Relaxed structures from a DFT study of Ge on W's site in WO3 (P21/c)

They can include metastable forms and reference structures, such as a clean host or a free molecule. Learned potentials proposed many of the starting structures, and made any amorphous part.

A periodic cell (GeO48W15, charge +2), relaxed in DD-RSH-CAM with forces of up to 0.32 eV/Å left:
64
Lattice="0 -10.3897 0 10.5708 0 0.0118 5.0934 -5.1948 7.7434" pbc="T T T"
O 9.344 -6.714 0.047
O 3.987 -1.457 0.029
O 9.211 -1.433 0.027
O 1.335 -10.89 0.864
O 10.816 -10.249 1.48
O 2.372 -10.347 1.61
W 6.503 -9.092 1.634
O 5.175 -5.112 1.633
W 1.215 -3.906 1.635
O 5.153 -10.285 1.742
O 7.874 -5.182 1.694
W 6.548 -4.011 1.653
O 7.947 -10.307 1.787
O 2.578 -5.186 1.804
O 10.476 -5.126 1.766
O 5.305 -7.663 1.976
O 2.644 -2.582 2.049
O 10.579 -2.471 1.995
O 2.616 -7.857 2.149
O 7.899 -7.761 2.064
W 3.968 -11.782 2.185
W 9.119 -11.736 2.169
O 10.585 -7.755 2.225
W 9.214 -6.572 2.204
W 3.843 -6.526 2.155
O 7.899 -2.595 2.196
O 5.327 -2.517 2.161
Ge 11.847 -8.963 2.359
O 6.467 -4.204 3.714
O 9.29 -11.383 3.847
O 6.46 -9.216 3.795
O 11.757 -4.021 3.806
O 3.84 -11.401 3.86
O 3.961 -6.252 3.851
O 9.107 -6.217 3.889
O 11.763 -9.473 3.997
W 6.476 -3.803 5.381
O 7.714 -12.941 5.533
W 6.468 -8.975 5.502
W 11.76 -3.765 5.507
O 10.33 -13.036 5.643
O 13.03 -12.899 5.629
O 10.332 -7.843 5.644
O 7.718 -7.69 5.629
O 13.007 -7.705 5.609
O 5.093 -13.09 5.652
W 11.746 -8.924 5.724
O 5.034 -7.843 5.656
O 5.218 -10.449 5.926
O 7.812 -10.336 5.855
O 10.472 -5.235 5.936
O 13.113 -5.139 5.873
O 5.246 -5.2 6.036
O 7.774 -5.075 6.042
W 9.13 -11.565 6.063
W 14.401 -11.565 6.1
O 10.487 -10.428 6.133
O 13.118 -10.316 6.101
W 9.081 -6.34 6.075
W 14.445 -6.346 6.072
O 11.7 -14.089 7.677
O 8.935 -11.903 7.742
O 6.413 -8.901 7.677
O 11.719 -8.728 7.71
